Simulation summary

crystal, symmetry, system, functional, remark, result, experiment
NaH, Fm-3m, -, DFT (PBEsol), without LO-TO splitting, highest optical phonon frequency at Γ 527 1/cm, "highest zone-centre phonon = 500.3 cm⁻¹ (powder, zone-centre TO phonon)"
Ag3Au, Cmmm, under uniaxial strain of -1.5% in the [001] direction, DFT (PBE), -, electronic DOS in a window of about ±0.2 eV centered on the Fermi energy 0.261 states/eV per atom; strain energy 1.627 meV atom⁻¹; σ_uniaxial (tensile > 0) -1.863 GPa, -